First-principles data

CdCu₂Se₄Sn (Fmm2) by DFT-PBEsol → mean atomic volume 24.1 A^3/atom; vs observed: CdCu2Se4Sn (I-42m): volume 24.26 Å³/atom (diffraction)
BiBrILaO₂ (Imm2) by rev-vdW-DF2 → mean atomic volume 24.0 A^3/atom
Au₂CaMg₄ (P4₂/mnm) by PET-MAD-S 1.6 (machine-learned potential) → mean atomic volume 21.9 A^3/atom
CaMg5Cu2 (Immm) by DFT-HSE06 → mean atomic volume 22.1 A^3/atom
Ba2In3GaO8 (R-3m) by DFT-PBEsol → mean atomic volume 15.2 A^3/atom
CoNbPb (F4̄3m) by SevenNet-0 (machine-learned potential) → mean atomic volume 18.5 A^3/atom
As₇Ga₅In₃Sb (Pm) by DFT-r2SCAN → mean atomic volume 25.7 A^3/atom
GeHgTe₄Tl₂ (I4̄2m) by DFT-PBEsol → mean atomic volume 30.2 A^3/atom; vs observed: volume 30.85 Å³/atom (175 K, diffraction)
Al5PSb4 (I-4) by DFT-PBEsol → mean atomic volume 27.1 A^3/atom
C₂Ge₂Nb₃Ti (P3m1) by DFT-PBEsol → mean atomic volume 13.8 A^3/atom
B2 CaCd (Pm-3m) by HISS → mean atomic volume 29.0 A^3/atom
Ga3As2Sb (P31m) by DFT-r2SCAN → mean atomic volume 24.7 A^3/atom
AlIr₂Mg₂ (Immm) by DFT-PBEsol → mean atomic volume 16.7 A^3/atom
IrPt₄Sc₅ (P4/mmm) by DFT-r2SCAN → mean atomic volume 17.5 A^3/atom
In2Cu2Hf2SeS5 (Pm) by DFT-PBEsol → mean atomic volume 21.3 A^3/atom
CsAu2P (Cmcm) by TPSS → mean atomic volume 32.6 A^3/atom